First-principles data

Experiment gives unstrained Ag3PS4 (Pmn21) an optical gap of 2.43 eV (at room temperature, by diffuse reflectance). silver orthothiophosphate (space group P-43m) (+1% isotropic strain within the (111) plane) was studied in HSE06, where its calculated smallest valence-to-conduction band gap at the same k-point equals 1.971 eV, its E(ε) − E(0) equals 0.905 meV atom⁻¹ and its ⟨σ_∥⟩ (tension positive) equals 0.650 GPa.
When unstrained SiC (3C, F-43m) is measured, the smallest direct gap is 5.8 eV (X5v-X1c critical point transition, assigned with band calculation, reflectivity). carborundum (space group P-6m2) (uniaxial [11-20] strain of +1%, laterally clamped) was studied in ωB97X, where its calculated smallest valence-to-conduction band gap at the same k-point equals 7.278 eV.
HgZn2SeTe2 (space group Imm2) (uniaxial strain ∥ [010]: +1%) was studied in HSE06, where its calculated smallest valence-to-conduction band gap at the same k-point equals 1.031 eV, its E(ε) − E(0) equals 0.532 meV atom⁻¹ and its uniaxial tensile stress (negative in compression) equals 0.585 GPa.
MgBeZn2Te4 (space group R3m) (-0.8% isotropic strain within the (10-10) plane) was studied in HSE06, where its calculated smallest valence-to-conduction band gap at the same k-point equals 2.610 eV, its E(ε) − E(0) equals 1.028 meV atom⁻¹ and its ⟨σ_∥⟩ (tension positive) equals -0.730 GPa.
LiIn2AsTe2 (space group I-4m2) was studied in BEEF-vdW, where its calculated smallest valence-to-conduction band gap at the same k-point equals 0.461 eV.
Within TM, ordered Ba0.25Ca0.75Se (space group Cmmm) (lattice parameters set to BaCa3S4 values) is found to have a calculated smallest valence-to-conduction band gap at the same k-point of 1.723 eV.
Within DD-RSH-CAM, BiGaO3 (space group R3c) is found to have a calculated smallest valence-to-conduction band gap at the same k-point of 5.317 eV.
Within MS2, HP3-silicon(IV) sulfide (applied [110]–[001] shear of +1.12%) is found to have a calculated smallest valence-to-conduction band gap at the same k-point of 3.809 eV.
CdSnPAs (space group I212121) ((100) plane strained biaxially by +2%, remaining dimensions unchanged) was studied in HISS, where its calculated smallest valence-to-conduction band gap at the same k-point equals 0.929 eV, its E(ε) − E(0) equals 9.256 meV atom⁻¹ and its ⟨σ_∥⟩ (tension positive) equals 2.694 GPa.
RbZnGaBr6 (space group P312) was studied in RS-DDH, where its calculated smallest valence-to-conduction band gap at the same k-point equals 4.893 eV.
HfZrS2Te2 (space group Cm) ((100) plane strained biaxially by +2%, remaining dimensions unchanged) was studied in HISS, where its calculated smallest valence-to-conduction band gap at the same k-point equals 1.227 eV.
Within r2SCAN, LaHfSbO6 (space group P312) is found to have a calculated smallest valence-to-conduction band gap at the same k-point of 4.149 eV.
Within optB88-vdW, YAl2ScO6 (space group P1) is found to have a calculated smallest valence-to-conduction band gap at the same k-point of 3.973 eV.
KZn2BO3Cl2 (space group R32) (-0.75% isotropic strain within the (0001) plane) was studied in optB88-vdW, where its calculated smallest valence-to-conduction band gap at the same k-point equals 4.116 eV.
K2TiH6 (space group P-62m) was studied in HSE06, where its calculated smallest valence-to-conduction band gap at the same k-point equals 4.356 eV, its directional harmonic mean hole mass ⟨1/m_h*⟩⁻¹ equals 2.580 m_e, its G_VRH equals 27.16 GPa, its isotropic Young's modulus in the Voigt–Reuss–Hill (VRH) scheme equals 66.97 GPa, its second-order elastic constant C11 equals 79.76 GPa and its second-order elastic constant C12 equals 27.45 GPa.
Within SOGGA, AgPbP (space group R3m) is found to have a calculated smallest valence-to-conduction band gap at the same k-point of 0.466 eV.
Ca2GeTe2F2 (space group P-4m2) was studied in LC-ωPBE, where its calculated smallest valence-to-conduction band gap at the same k-point equals 5.921 eV.
ordered W0.25Mo0.75S2 (space group P-6m2) was studied in r2SCAN, where its calculated smallest valence-to-conduction band gap at the same k-point equals 1.619 eV.
Within HSE06, ordered W0.25Mo0.75Te2 (space group Imm2) (+3% isotropic strain within the (010) plane) is found to have a calculated smallest valence-to-conduction band gap at the same k-point of 1.067 eV.
Within RS-DDH, RbMgSbI6 (space group P312) is found to have a calculated smallest valence-to-conduction band gap at the same k-point of 3.868 eV.
Within HSE06, KRb2InCl6 (space group R-3) is found to have a calculated smallest valence-to-conduction band gap at the same k-point of 5.242 eV.
Within optPBE-vdW, Rb2InScS4 (space group P2/m) is found to have a calculated smallest valence-to-conduction band gap at the same k-point of 1.550 eV.
Zn4S3Se (space group Cm) was studied in HSEsol, where its calculated smallest valence-to-conduction band gap at the same k-point equals 2.871 eV.
Within HSE06, InAl2P2As (space group I-4m2) (lattice parameters set to InAl2P2Sb values) is found to have a calculated smallest valence-to-conduction band gap at the same k-point of 1.998 eV.
Within r2SCAN, ordered Sn0.5Si0.5O2 (space group Cmmm) (external pressure of 10 GPa) is found to have a calculated smallest valence-to-conduction band gap at the same k-point of 3.461 eV.
Within SCAN, BeCd3S4 (space group I-42m) is found to have a calculated smallest valence-to-conduction band gap at the same k-point of 2.058 eV.
Within HSE06, In3Ga2P3As2 (space group Imm2) ((001) plane strained biaxially by +2%, remaining dimensions unchanged) is found to have a calculated smallest valence-to-conduction band gap at the same k-point of 0.912 eV, an E(ε) − E(0) of 9.175 meV atom⁻¹ and a ⟨σ_∥⟩ (tension positive) of 2.868 GPa.
Within PBEsol, ScSF (space group P4/nmm) is found to have a calculated smallest valence-to-conduction band gap at the same k-point of 0.549 eV.
Within HSE06, sodium tetrahydridogallate (space group F-43m) is found to have a calculated smallest valence-to-conduction band gap at the same k-point of 5.788 eV and a directional harmonic mean hole mass ⟨1/m_h*⟩⁻¹ of 0.828 m_e.
SnGe4SSe4 (space group R3m) (uniaxial strain ∥ [0001]: -3%) was studied in HSE06, where its calculated smallest valence-to-conduction band gap at the same k-point equals 0.578 eV, its E(ε) − E(0) equals 1.673 meV atom⁻¹ and its uniaxial tensile stress (negative in compression) equals -0.791 GPa.
rhombohedral tetraaluminium tricarbide (space group R-3m) (applied [0001]–[11-20] shear of +1.8%) was studied in r2SCAN, where its calculated smallest valence-to-conduction band gap at the same k-point equals 2.375 eV.
Within PBE0-1/3, Fr2TlGaCl6 (space group Fm-3m) is found to have a calculated smallest valence-to-conduction band gap at the same k-point of 5.597 eV.